{"compound": "C", "space_group": "Fd-3m", "system": "(111) surface, 4.1 Å film, hydrogen-capped", "method": "GGA-PBE", "ionization energy [eV]": 4.21}
{"compound": "ZrPbSiO6", "space_group": "P2", "method": "r2SCAN+rVV10", "calculated band gap [eV]": 2.65}
{"compound": "CdAs2", "space_group": "I4122", "system": "neutral As-on-Cd antisite, 24-atom cell, Cd-rich", "method": "GGA-PBEsol", "formation enthalpy [eV]": 1.66}
{"compound": "SnSiO4", "space_group": "Cmmm, no. 65", "system": "F on the O site (3-fold site), 1 in 16", "method": "GGA-PBEsol", "remark": "doubtful", "substitution energy [eV]": 1.50}
{"compound": "Sb8TeSe4S7", "space_group": "Pm, no. 6", "method": "LDA", "remark": "doubtful: it includes the strain energy of another functional's geometry", "E_mix (ref. Sb8Se5S7 and Sb8Te5S7, both Pm) [meV per atom]": 1.862}
{"compound": "(1 1 1) Cu3Au-type AuAg3 surface", "system": "9.6 Å film", "method": "WC", "remark": "doubtful", "N(E) within ~0.2 eV of EF [states/eV per atom]": 0.235}
{"compound": "Pt2GeSi", "space_group": "Pmn21, no. 31", "method": "GGA-PBEsol", "mean atomic volume [Å³/atom]": 15.5}
{"compound": "InTe", "system": "neutral In vacancy in a sheet, 36-atom cell", "method": "LDA", "remark": "doubtful", "vacuum work function [eV]": 5.45}
{"compound": "CoRuCuAl", "space_group": "I-4m2, no. 119", "system": "Ga on the Cu site, 1 in 8", "method": "GGA-PBEsol", "cell length a [angstrom]": 3.715, "c [angstrom]": 7.119, "mean distance between the dopant and its 12 nearest neighbours [angstrom]": 2.611, "relative change in volume per atom [%]": 0.675}
{"compound": "Ti5CN4", "space_group": "Immm", "system": "(010) surface, 6.4 Å film", "method": "GGA-PBE", "specific surface energy [J/m²]": 1.29}
{"compound": "BaSr3F4I4", "system": "2D slab", "method": "MACE-MPA-0 (machine-learned potential)", "average in-plane Young's modulus of the sheet [N/m]": 38.51}
{"compound": "Al4As2PSb", "space_group": "Pm, no. 6", "method": "PBEsol0", "calculated band gap [eV]": 2.09}
{"compound": "TaNbN", "space_group": "P31m, no. 157", "system": "neutral Nb vacancy defect, 27-atom cell, from the pure elements", "method": "GGA-PBEsol", "formation enthalpy [eV]": 3.17}
{"compound": "rock-salt ZnO", "method": "MACE-MPA-0+D3(BJ) (machine-learned potential)", "mean atomic volume [Å³/atom]": 10.0, "expt.": "ZnO (P63mc): volume 11.90 Å³/atom (293 K, diffraction)"}
{"compound": "Ba2HfZrO6", "space_group": "Fm-3m, no. 225", "system": "neutral antisite Zr on the Hf sublattice, 40-atom cell, from the pure elements", "method": "PET-OMat-S (machine-learned potential)", "formation enthalpy [eV]": 0.45}
{"compound": "HfSnSe4", "space_group": "P2/m, no. 10", "system": "2D slab, 3 layers", "method": "PBE+D3(BJ)", "mean nearest-neighbour (NN) spacing [angstrom]": 2.686, "distance between the outermost atomic planes [angstrom]": 15.43, "average layer spacing d_avg [angstrom]": 6.118}
{"compound": "GaF3", "space_group": "R-3c", "system": "(10-10) surface, 7.2 Å film", "method": "HSE06@PBE", "CBM depth below vacuum [eV]": 5.54}
{"compound": "TaSi", "space_group": "P63/mmc", "system": "(0001) surface, 4.9 Å film", "method": "r²SCAN", "remark": "doubtful: it includes the strain energy of another functional's geometry", "specific surface energy [J/m²]": 1.46}
{"compound": "NbMoAl6", "space_group": "P4/mmm, no. 123", "method": "r²SCAN", "remark": "doubtful", "N(E) within ~0.4 eV of EF [states/eV per atom]": 0.359}
{"compound": "Hf3ZrSe4Te4", "space_group": "Cm, no. 8", "method": "PBE+D3(BJ)", "E_f [eV atom⁻¹]": -1.08}
{"compound": "Sn2GeSi3N8", "space_group": "C2, no. 5", "system": "In on the Si site (site 1 of 2), 1 in 6", "method": "PW91", "remark": "doubtful: it includes the strain energy of another functional's geometry", "substitution energy [eV]": 4.25}
{"compound": "VSnS4", "space_group": "C2/m", "method": "HSE", "maximum local spin moment [μB]": 1.185}
{"compound": "SnGe", "space_group": "F-43m", "system": "(110) surface, 6.5 Å film, hydrogen-capped", "method": "LDA", "ionization energy [eV]": 4.75}
{"compound": "(1 0 0) InGaSb2 surface", "space_group": "Pmn21, no. 31", "system": "8.9 Å film", "method": "r²SCAN", "CBM depth below vacuum [eV]": 3.89}
{"compound": "HfTi4S5Se5", "space_group": "P3m1", "system": "As substituting for S (site 3 of 5), 6.67% As", "method": "r2SCAN+D3(BJ)", "cell length a [angstrom]": 3.523, "c [angstrom]": 29.21, "mean distance between the dopant and its 3 nearest neighbours [angstrom]": 2.519, "relative change in volume per atom [%]": -0.608}
{"compound": "TaRu", "space_group": "R-3m", "system": "(11-20) surface, 8.7 Å film", "method": "r²SCAN", "remark": "doubtful: it includes the strain energy of another functional's geometry", "specific surface energy [J/m²]": 2.35}
{"compound": "NbW2CN2", "space_group": "C2, no. 5", "method": "r²SCAN", "E_f [eV atom⁻¹]": -0.59}
{"compound": "rock-salt TiN", "space_group": "Fm-3m", "system": "(001) surface, 4.2 Å film", "method": "GGA-PBEsol", "specific surface energy [J/m²]": 1.60}
{"compound": "Sc2GaAl3N6", "space_group": "C2/m", "system": "(100) surface, 13.6 Å film", "method": "GGA-PBE", "mean nearest-neighbour (NN) spacing [angstrom]": 2.028, "height difference between the highest and lowest nuclei in the film [angstrom]": 12.16, "shortest nearest-neighbor distance [angstrom]": 1.911}
{"compound": "(1 0 0) MgPb surface", "space_group": "Pmma, no. 51", "system": "13.3 Å film", "method": "EAM (force field)", "specific surface energy [J/m²]": 0.42}
{"compound": "GeSe2", "space_group": "Fdd2, no. 43", "system": "Sb on the Ge site (site 1 of 2), 16.7% Sb", "method": "GGA-PBE", "cell spin magnetic moment [μB]": 1, "maximum local spin moment [μB]": 0.141}
{"compound": "TiTaNbMo3", "space_group": "Cmm2", "system": "(010) surface, 4.5 Å film", "method": "GGA-PBE", "vacuum work function [eV]": 4.20}